Task: estimate the PBE result for Ti2Mo2CN3 in P3m1 (-1% uniaxial strain along [0001]).
Answer: unit cell dimension a 2.896 angstrom, lattice constant c 11.06 angstrom, mass density 7.061 g/cc, nearest-neighbor distance averaged over all atoms 2.155 angstrom, minimum first-shell distance around N 2.138 angstrom and maximum first-shell bond length around nitrogen 2.207 angstrom

Task: estimate the EAM (force field) result for NiPtZr$_{2}$ in P4/mmm (remark: doubtful: it relaxed to a cell whose proportions differ from the given one's by over 8%; without LO-TO splitting).
Answer: highest optical phonon frequency at Γ 210 cm⁻¹

Task: estimate the LDA result for HgTm in Pm$\bar{3}$m.
Answer: formation enthalpy -0.69 eV/atom

Q: What does PBE+D3(BJ) give for CaH$_{3}$Hg in R3c?
A: The mean density of states in a window of roughly ±0.2 eV centred on E$_{F}$ is 0.181 states/eV per atom.

Q: What does r²SCAN give for MoSi2-type CuHf$_{2}$ in I4/mmm (remark: without LO-TO splitting)?
A: The highest optical phonon frequency at Γ is 163 cm⁻¹.

Task: estimate the LDA result for Al$_{2}$AsB$_{2}$N$_{3}$ in P3m1.
Answer: mean density of states in a window of roughly ±0.2 eV centred on E$_{F}$ 0.076 states/eV per atom

Q: What does PBE give for Ba$_{2}$F$_{6}$Mg in P$\bar{3}$m1?
A: The CBM effective mass is 0.50 mₑ.

Q: What does r²SCAN give for ZrRuSi in P-62m (+2% biaxial strain in the (11-20) plane)?
A: The unit cell dimension a is 6.756 angstrom, the lattice constant c is 3.771 angstrom, the mass density is 7.497 g/cc, the nearest-neighbor distance averaged over all atoms is 2.592 angstrom, the minimum first-shell distance around Zr is 2.751 angstrom and the maximum first-shell bond length around zirconium is 3.112 angstrom.
In experiments on unstrained ZrRuSi (P-62m), a = 6.684, c = 3.672 Å.

Task: estimate the PBE result for ZnHfO3 in Cm.
Answer: harmonic mean of the directional hole effective masses 1.152 mₑ

Q: What does MACE-MPA-0 (machine-learned potential) give for Ag$_{4}$O$_{4}$PbSr in C2?
A: The bulk modulus is 35 GPa.

Q: What does LDA give for AlGa$_{2}$Sb$_{3}$ in I$\bar{4}$m2 (remark: without LO-TO splitting)?
A: The highest optical phonon frequency at Γ is 336 cm⁻¹.

Task: estimate the PET-OMAD-S+D3(BJ) (machine-learned potential) result for MgZn2S3 in P3m1.
Answer: lowest zone-center optical phonon frequency (negative if imaginary) 56.30 cm⁻¹

Task: estimate the PBEsol result for CaCdGeP$_{2}$ in P6$_{3}$mc ([11$\bar{2}$0] axis strained uniaxially by -2%).
Answer: energy relative to the unstrained structure 1.500 meV per atom and tension-positive uniaxial stress -1.141 GPa

Q: What does r²SCAN give for Cr$_{3}$P$_{2}$Ru$_{3}$ in Pm (keeping the Mo$_{3}$Ru$_{3}$P$_{2}$ lattice) (remark: doubtful)?
A: The magnetic moment per atom is 0.15 Bohr magnetons per atom.

Task: estimate the PET-MAD-S 1.6 (machine-learned potential) result for ordered Hf$_{0.4}$Zr$_{0.6}$N in R$\bar{3}$m.
Answer: formation enthalpy -1.95 eV/atom

Task: estimate the LAK result for NaSbTe2 in P3m1.
Answer: CBM effective mass 0.15 mₑ

Q: What does PBE give for CrLa$_{2}$O$_{6}$V in P4/mmm?
A: The mass density is 6.632 g/cc, the nearest-neighbor distance averaged over all atoms is 2.107 angstrom, the unit cell dimension a is 3.894 angstrom, the lattice constant c is 7.871 angstrom and the mean distance between the chromium site and the 6 closest atoms is 1.948 angstrom.

Q: What does SevenNet-l3i5 (machine-learned potential) give for HfMoSi2 in Pmm2 (remark: doubtful: it relaxed to a cell whose proportions differ from the given one's by over 8%)?
A: The shear modulus (VRH average) is 61.95 GPa, the E$_{VRH}$ is 162.3 GPa, the Poisson's ratio ν$_{H}$ in the Hill approximation is 0.310, the polycrystalline longitudinal elastic wave velocity v$_{l}$ is 5.191 km/s, the transverse elastic wave velocity in the polycrystal is 2.724 km/s and the Debye temperature from elastic wave velocities is 356.7 K.

Q: What does PBEsol give for ordered Ge$_{0.75}$Si$_{0.25}$ in P$\bar{4}$m2 ([001] axis strained uniaxially by +1%) (remark: without LO-TO splitting)?
A: The highest optical phonon frequency at Γ is 394 cm⁻¹.

Task: estimate the PBEsol result for Fe$_{9}$NiPt$_{2}$ in P4/mmm (remark: doubtful: it includes the strain energy of another functional's geometry).
Answer: formation enthalpy 0.01 eV/atom

Task: estimate the PET-OMAD-S (machine-learned potential) result for B$_{2}$NP in R3m (-0.8% (0001) biaxial strain) (remark: without LO-TO splitting).
Answer: highest optical phonon frequency at Γ 998 cm⁻¹

Task: estimate the PET-OMAD-S (machine-learned potential) result for Al$_{2}$ClP in R$\bar{3}$m.
Answer: formation enthalpy -0.35 eV/atom

Q: What does AM05 give for Ge$_{3}$Ir$_{2}$Ni$_{2}$Si in Pm (pressurized to 16 GPa)?
A: The theoretical VBM–CBM gap is 0.00 eV.

Task: estimate the MS2 result for N$_{7}$Nb$_{2}$Ti$_{5}$ in C2/m (C2/m-type order, 48% pairs of dissimilar atoms) (remark: doubtful: it includes the strain energy of another functional's geometry).
Answer: formation enthalpy -1.57 eV/atom